Ta4V6PbSi in P-3m1; PET-OMat-S (machine-learned potential); volume per atom: 16 A^3/atom
Ru₂Ir₄CoCu in C222; DFT-r2SCAN (remark: doubtful: it includes the strain energy of another functional's geometry); formation energy per atom: 0.1 eV atom⁻¹
FrCrF₆ in R-3m, magnetic moments reversed on every other (0001) plane; DFT-HSE06; largest on-site spin moment: 1.038 μB
RuCu₃Ga₅ in I-4m2; DFT-r2SCAN; crystal density: 7.619 g/cc; average nearest-neighbour interatomic distance: 2.420 Å; lattice constant a: 3.919 Å; unit-cell edge length c: 18.18 Å; mean distance between the Ga site and its first-shell neighbors: 2.689 Å
BaNb₅O₈ in P4/m; DFT-HSE06 (remark: doubtful: it includes the strain energy of another functional's geometry); formation energy per atom: -2.6 eV atom⁻¹
Ta₃Mn₂Ag in P4/mmm; DFT-r2SCAN; stiffness matrix element C33: 263.3 GPa; stiffness matrix element C44: 93.55 GPa; Poisson's ratio (Hill): 0.321; isotropic aggregate V_P: 4.790 km s⁻¹; isotropic aggregate V_S: 2.458 km s⁻¹; Debye temperature from elastic constants: 329.9 K
K₂FeSe₂O₆ in R-3m; MACE-MPA-0 (machine-learned potential); K_0: 50 GPa
magnesium indium sulfide (MgIn₂S₄) in I422, under 4 GPa pressure; PBEsol+D3; volume per atom: 20 A^3/atom; vs measured: MgIn2S4 (Fd-3m) at ambient pressure: volume = 21.80 Å³/atom (diffraction)